| Crystal | Space group | Case | Functional | Remark | Result | measured |
|---|---|---|---|---|---|---|
| tetragonal triuranium silicide | - | - | HSE | doubtful: it includes the strain energy of another functional's geometry | total energy with respect to the Fmmm structure -6.96 meV/atom | - |
| ordered Hg₀.₅Zn₀.₅S | #186 | - | GGA-PBEsol | - | mass per unit volume 6.174 g/cm³; mean nearest-neighbour (NN) spacing 2.376 Å; lattice parameter a 3.954 Å; c 13.11 Å; average distance from the S site to its 4 nearest neighbors 2.439 Å | - |
| Lu2ScAlO6 | C2/m | +3% uniaxial strain along [010], other dimensions held | r2SCAN+D3(BJ)-ATM | - | electron band mass 0.60 m_e | - |
| TaS2 | P42/mnm | - | r2SCAN+D3(BJ) | - | density of states within about 0.2 eV of the Fermi energy 0.446 states/eV per atom | - |
| HfMnCoPt | #47 | - | r²SCAN | doubtful: it relaxed to a cell whose proportions differ from the given one's by over 8%; without LO-TO splitting | highest-frequency Γ mode without LO–TO splitting 232 cm-1 | - |
| anti-Ruddlesden–Popper Ca4As2O | I4/mmm | +0.75% biaxial strain in the (100) plane | GGA-PBEsol | - | electron band mass 0.26 m_e | - |
| Au4Cu3Hg | I4/mmm | on the lattice of Au4Cu3Zn | MACE-MPA-0 (machine-learned potential) | - | GH 24.61 GPa; E_Hill 70.40 GPa; elastic tensor component C11 212.2 GPa; elastic tensor component C12 122.0 GPa; elastic tensor component C13 172.2 GPa; elastic tensor component C33 187.1 GPa | - |
| AgH4WNO4 | I-4 | - | rev-vdW-DF2 | - | E_form -1.0 eV atom⁻¹ | - |
| Ti2Ge3 | C2/m | - | PET-OMat-S (machine-learned potential) | - | mean atomic volume 16 A^3/atom | - |
| chloranil (C₆Cl₄O₂) | - | -0.75% (001) biaxial strain | rVV10 | - | mean atomic volume 16 A^3/atom | unstrained C6Cl4O2 (P21/c): volume 17.01 Å³/atom (100 K, diffraction) |
| La₃TiAl₂O₉ | #164 | +3% (112̄0) biaxial strain | r²SCAN | - | density of states within about 0.4 eV of the Fermi energy 0.107 states/eV per atom; spin polarization around the Fermi energy 77.17 %; largest local magnetic moment (spin contribution) 0.740 Bohr magnetons; mean biaxial stress (tension positive) 8.946 GPa | - |
| SbB₇P₆As₂ | #156 | - | HSEsol | - | density of states within about 0.4 eV of the Fermi energy 0.050 states/eV per atom | - |
| Hf₃Zr₃VBi₂ | #189 | - | r2SCAN+SOC | - | mean atomic volume 22 A^3/atom | - |
| Ti2Pd7 | C2/m | - | LDA | doubtful: it includes the strain energy of another functional's geometry | E_form -0.3 eV atom⁻¹ | - |
| Co₅Cu₇ | #65 | - | GGA-PBEsol | - | total magnetic moment per atom 0.6 μB/atom | - |
| ReRu3 | P63/mmc | - | GGA-PBEsol | - | mass per unit volume 14.96 g/cm³; mean nearest-neighbour (NN) spacing 2.648 Å; lattice parameter a 5.413 Å; c 4.282 Å; average distance from the Ru site to its 12 nearest neighbors 2.679 Å | - |
| Ag₂Al₃ | #139 | at the lattice parameters of Ru₂Al₃ | r²SCAN | - | density of states within about 0.2 eV of the Fermi energy 0.378 states/eV per atom | - |
| CuCd₂ScTe₄ | #5 | - | GGA-PBEsol | - | mean atomic volume 32 A^3/atom | - |
| Sc6WO12 | R-3 | at 3 GPa | GGA-PBEsol | doubtful | electron band mass 3.93 m_e | - |
| SrAuBi | #187 | - | WC | - | mean atomic volume 30 A^3/atom | SrAuBi (P63/mmc): volume 28.80 Å³/atom (diffraction) |
| In2Ge2S7 | Fd-3m | at 6 GPa | r²SCAN | - | lattice parameter a 11.92 Å; mass per unit volume 4.697 g/cm³; mean nearest-neighbour (NN) spacing 2.404 Å; minimum first-shell distance around In 2.581 Å; maximum distance from In to its first-shell neighbors 2.885 Å; volume change -5.974 % | - |
| CsUAuTe₃ | #63 | +1.2% (010) biaxial strain | r²SCAN | - | mean biaxial stress (tension positive) 0.502 GPa | - |
| Sr₂CN₂Cl₂ | #164 | - | mTASK | - | electron band mass 1.36 m_e | - |
| HfNbSi₄C₆ | #8 | - | r²SCAN | - | E_form -0.1 eV atom⁻¹ | - |